Computed values

## Al4NAs3 [Amm2], (010) plane strained biaxially by +2%
PBEsol results
remark: without LO-TO splitting
highest zone-center phonon: 547 cm-1

## RbKNaSb [F-43m]
MACE-MPA-0 (machine-learned potential) results
remark: without LO-TO splitting
highest zone-center phonon: 125 cm-1

## Ca2CdTe3 [P-3m1]
LDA results
remark: without LO-TO splitting
highest zone-center phonon: 227 cm-1

## Cd3HgTl4Cl4 [I-42m], under biaxial strain of +2.4% in the (001) plane, other dimensions fixed
PET-OMat-S (machine-learned potential) results
remark: without LO-TO splitting
highest zone-center phonon: 104 cm-1

## Br [R-3m]
r2SCAN+D3(BJ) results
remark: without LO-TO splitting
highest zone-center phonon: 294 cm-1
experiment: Br (Cmce): highest zone-centre phonon 302 cm⁻¹ (Raman spectroscopy)

## Ta4NiCo [I422], ε = +1.5% along [001], all other strain components zero
SevenNet-l3i5 (machine-learned potential) results
remark: without LO-TO splitting
highest zone-center phonon: 253 cm-1

## PtZnC4N4 [P4_2/mcm]
r2SCAN results
remark: without LO-TO splitting
highest zone-center phonon: 2292 cm-1

## Rb2HfBrI5 [I4mm], with the lattice vectors of Cs2HfBrI5
r2SCAN results
remark: without LO-TO splitting
highest zone-center phonon: 191 cm-1

## BaSr2S3 [Immm]
SevenNet-l3i5 (machine-learned potential) results
remark: without LO-TO splitting
highest zone-center phonon: 286 cm-1

## orthorhombic perovskite lanthanum gallate
r2SCAN results
remark: without LO-TO splitting
highest zone-center phonon: 708 cm-1

## LaRu2GeP [I4mm], (001) plane strained biaxially by +1%
r2SCAN results
remark: without LO-TO splitting
highest zone-center phonon: 344 cm-1

## zinc diarsenide [Pna2_1], with the lattice vectors of ZnP2
PBEsol results
remark: without LO-TO splitting
highest zone-center phonon: 360 cm-1

## tungsten telluride [P-6m2]
rVV10 results
remark: without LO-TO splitting
highest zone-center phonon: 230 cm-1

## Pt5In [P-62m], +1.6% biaxial strain in the (0001) plane, other dimensions held
r2SCAN results
remark: without LO-TO splitting
highest zone-center phonon: 164 cm-1

## TaSc2Ru3 [P4/mmm], on the lattice of TaTi2Ru3
PET-MAD-S 1.6 (machine-learned potential) results
remark: without LO-TO splitting
highest zone-center phonon: 340 cm-1

## LaNiPdAs2 [I-4m2]
r2SCAN results
remark: without LO-TO splitting
highest zone-center phonon: 224 cm-1

## LaAu4In2 [I4/mmm]
PET-MAD-S 1.6 (machine-learned potential) results
remark: without LO-TO splitting
highest zone-center phonon: 201 cm-1

## CdI2-type zirconium ditelluride, ε = +3% along [11-20], all other strain components zero
rVV10 results
remark: without LO-TO splitting
highest zone-center phonon: 197 cm-1

## Heusler MnCo2Ge, (001) plane strained biaxially by -4.5%
PBEsol results
remark: without LO-TO splitting
highest zone-center phonon: 290 cm-1

## LiCa2AgBr6 [R3]
PBEsol results
remark: without LO-TO splitting
highest zone-center phonon: 237 cm-1

## CdMgSTe [Pmm2], -1.5% biaxial strain in the (100) plane
PBEsol results
remark: without LO-TO splitting
highest zone-center phonon: 336 cm-1

## SnGe5Si2 [Cmm2]
PET-OMAD-S (machine-learned potential) results
remark: without LO-TO splitting
highest zone-center phonon: 369 cm-1

## B2Cl3I3 [P-6]
rVV10 results
remark: without LO-TO splitting
highest zone-center phonon: 883 cm-1

## YPt2In [Fm-3m]
SevenNet-0 (machine-learned potential) results
remark: without LO-TO splitting
highest zone-center phonon: 140 cm-1

## anti-CdCl2-type diyttrium carbide
r2SCAN results
remark: without LO-TO splitting
highest zone-center phonon: 402 cm-1

## SnSiC [P-3m1], -3% uniaxial deformation along [1-100]
SevenNet-0 (machine-learned potential) results
remark: without LO-TO splitting
highest zone-center phonon: 1218 cm-1

## Ag2Au2SnPbO4 [C2], (001) plane strained biaxially by -1%
r2SCAN results
remark: without LO-TO splitting
highest zone-center phonon: 554 cm-1

## Ba2LaRuO6 [R-3], (0001) plane strained biaxially by -0.75%
r2SCAN results
remark: not the ground state; without LO-TO splitting
highest zone-center phonon: 748 cm-1

## CdZnPb2As4 [I-4]
PET-OMAD-S (machine-learned potential) results
remark: without LO-TO splitting
highest zone-center phonon: 223 cm-1

## L12 TaCo3, under biaxial strain of +1.5% in the (001) plane, other dimensions fixed
EAM (force field) results
remark: without LO-TO splitting
highest zone-center phonon: 270 cm-1

## β-gallium(II) selenide [P6_3/mmc], at 0.5 GPa
r2SCAN+D3(BJ) results
remark: doubtful: the differences between the cells may be largely numerical noise or rounding; without LO-TO splitting
highest zone-center phonon: 317 cm-1
experiment: GaSe (hexagonal layered (beta), P63/mmc) at ambient pressure: highest zone-centre phonon 306.4 cm⁻¹ (single crystal, Raman scattering)

## Cu2MoBr6 [R-3], -2.4% biaxial strain in the (0001) plane
r2SCAN+D3(BJ) results
remark: without LO-TO splitting
highest zone-center phonon: 235 cm-1